r²SCAN+D3(BJ) run on CuHSe (space group P-1) finished: density ρ = 4.600 g/cc, average nearest-neighbor distance = 1.836 Å, cell parameter a = 3.761 Å, unit-cell edge length b = 3.761 Å, lattice constant c = 8.448 Å, ⟨d_NN⟩ (Cu site, 4-fold coordination) = 2.393 Å
DFT (r2SCAN) run on Ga2Al3P2N3 (space group R3m) finished: density ρ = 3.761 g/cc, average nearest-neighbor distance = 1.988 Å, cell parameter a = 3.415 Å, lattice constant c = 42.53 Å, ⟨d_NN⟩ (N site, 4-fold coordination) = 2.014 Å
DFT (r2SCAN) run on MoMnAl (space group I4mm) finished: density ρ = 7.375 g/cc, average nearest-neighbor distance = 2.510 Å, cell parameter a = 2.956 Å, lattice constant c = 9.167 Å, ⟨d_NN⟩ (Mo site, 13-fold coordination) = 2.730 Å
DFT (r2SCAN) run on Ca2CdO3 (space group P-3m1) finished: density ρ = 4.893 g/cc, average nearest-neighbor distance = 2.379 Å, cell parameter a = 3.396 Å, lattice constant c = 8.173 Å, ⟨d_NN⟩ (Ca site, 6-fold coordination) = 2.388 Å
r²SCAN+rVV10 run on TaF4 (space group Fmmm) finished: density ρ = 6.688 g/cc, average nearest-neighbor distance = 1.941 Å, cell parameter a = 5.735 Å, unit-cell edge length b = 5.738 Å, lattice constant c = 7.754 Å, ⟨d_NN⟩ (Ta site, 6-fold coordination) = 1.980 Å
DFT (PBEsol) run on HfSe2 (space group Fddd) finished: density ρ = 7.466 g/cc, average nearest-neighbor distance = 2.640 Å, cell parameter a = 7.500 Å, unit-cell edge length b = 10.75 Å, lattice constant c = 22.27 Å, mean separation ⟨d⟩ between hafnium and its 4 closest neighbors = 2.643 Å; vs lab value: HfSe2 (P-3m1): density = 7.46 g/cm³
hybrid DFT (HSE06) run on MgZn3Se3Te (space group Cm) finished: density ρ = 4.772 g/cc, average nearest-neighbor distance = 2.510 Å, cell parameter a = 15.36 Å, unit-cell edge length b = 4.166 Å, lattice constant c = 7.201 Å, cell angle beta (conventional cell) = 117.9 deg
DFT (PBEsol) run on Na2AgSn (space group F-43m) finished: density ρ = 5.212 g/cc, average nearest-neighbor distance = 3.044 Å, cell parameter a = 7.030 Å, ⟨d_NN⟩ (Na site, 8-fold coordination) = 3.044 Å
DFT (r2SCAN) run on B3GaAlSb5 (space group R3m) finished: density ρ = 5.489 g/cc, average nearest-neighbor distance = 2.356 Å, cell parameter a = 3.952 Å, lattice constant c = 49.51 Å, ⟨d_NN⟩ (B site, 4-fold coordination) = 2.364 Å
DFT (r2SCAN) run on CaPdN (space group P4/mmm) finished: density ρ = 5.462 g/cc, average nearest-neighbor distance = 2.130 Å, cell parameter a = 3.545 Å, lattice constant c = 3.883 Å, ⟨d_NN⟩ (Pd site, 2-fold coordination) = 1.941 Å
DFT (r2SCAN) run on NbNi6Cd (space group P4/mmm) finished: density ρ = 9.462 g/cc, average nearest-neighbor distance = 2.552 Å, cell parameter a = 3.668 Å, lattice constant c = 7.270 Å, ⟨d_NN⟩ (Nb site, 12-fold coordination) = 2.556 Å
hybrid DFT (HSE06) run on wurtzite-stannite CdCu2SiS4 finished: density ρ = 4.217 g/cc, average nearest-neighbor distance = 2.235 Å, cell parameter a = 7.640 Å, unit-cell edge length b = 6.508 Å, lattice constant c = 6.270 Å, ⟨d_NN⟩ (Cd site, 4-fold coordination) = 2.551 Å; vs lab value: density = 4.2621 g/cm³ (low-temperature, orthorhombic, X-ray density), a = 7.6, b = 6.48, c = 6.25 Å (diffraction, on the paper's own axes)
DFT (PBEsol) run on Ba3SrSn8 (space group Pmn21) finished: density ρ = 6.003 g/cc, average nearest-neighbor distance = 3.134 Å, cell parameter a = 7.162 Å, unit-cell edge length b = 9.406 Å, lattice constant c = 11.90 Å, mean separation ⟨d⟩ between barium and its 9 closest neighbors = 3.607 Å
DFT (r2SCAN) run on Ca2FeO2F2 (space group I4/mmm) finished: density ρ = 3.826 g/cc, average nearest-neighbor distance = 2.178 Å, cell parameter a = 3.884 Å, lattice constant c = 11.85 Å, ⟨d_NN⟩ (Ca site, 8-fold coordination) = 2.446 Å
DFT (r2SCAN) run on Sr4ZnCuO6 (space group C2/m) finished: density ρ = 5.415 g/cc, average nearest-neighbor distance = 2.146 Å, cell parameter a = 5.276 Å, unit-cell edge length b = 12.78 Å, lattice constant c = 5.275 Å, cell angle beta (conventional cell) = 97.25 deg
DFT (r2SCAN) run on MnAl2 (space group P4/mmm) finished: density ρ = 3.693 g/cc, average nearest-neighbor distance = 2.524 Å, cell parameter a = 4.291 Å, lattice constant c = 2.660 Å, ⟨d_NN⟩ (Al site, 6-fold coordination) = 2.569 Å